Crystal  Symmetry  Case  Theory  Remark  Result  experiment
ordered AlSe₀.₅S₀.₅  -  isolated sheet  r²SCAN  -  electron effective mass 0.53 m_e  -
BaAuCdGe2  I-4m2  -  r²SCAN  -  density 8.309 g/cm³; mean distance to the nearest neighbour 2.826 Å; lattice constant a 4.620 Å; lattice constant c 11.09 Å; mean distance from the Cd site to its 4 nearest neighbours 2.750 Å  -
Hg₄Cd₂S₃Se₃  #156  +1.2% biaxial strain in the (0001) plane  GGA-PBEsol  -  energy relative to the unstrained cell 2.142 meV/atom; mean in-plane stress, positive in tension 1.070 GPa  -
Pd-Ni-Sn compound PdNiSn₄  #123  -  SOGGA  -  density of states within about 0.2 eV of the Fermi level 0.399 states/eV per atom  -
Ge6SnSi3C6  Pm  +1% biaxial strain in the (001) plane  GGA-PBEsol  doubtful: the gap is so narrow that the bands may be inverted  hole mass (harmonic mean over directions) 0.460 m_e  -
strontium scandium ruthenium oxide (Sr₂ScRuO₆)  #2  -  GGA-PBEsol  -  magnetic moment 0.28 μB/atom  -
Pd5AuCu8  Amm2  -  r²SCAN  -  lattice constant a 4.038 Å; lattice constant b 4.043 Å; density 11.14 g/cm³; mean distance to the nearest neighbour 2.515 Å; shortest distance from Cu to its first shell of neighbours 2.447 Å; longest distance from Cu to its first shell of neighbours 2.857 Å  -
ordered SrPt₂Sn₀.₅Ge₀.₅Si  #115  at 8 GPa  GGA-PBEsol  -  volume 18.3 Å³/atom  -
Ag2C2N2SeS  Pm  -  SCAN0  -  theoretical band gap 3.94 eV  -
monoclinic AgO  -  -  GGA-PBEsol  -  theoretical band gap 0.00 eV  band gap 1.0 eV (lower end of a quoted experimental range)
iron nickel manganese oxide (FeNiMn₂O₆)  #146  -  vdW-DF-C09  not the ground state  magnetic moment 1.20 μB/atom  -
Fe3Co3Pt2Ni2  P4mm  -  TM  -  density of states within about 0.2 eV of the Fermi level 0.757 states/eV per atom; spin polarisation near the Fermi level -54.33 %; largest spin moment on one atom 2.800 μB  -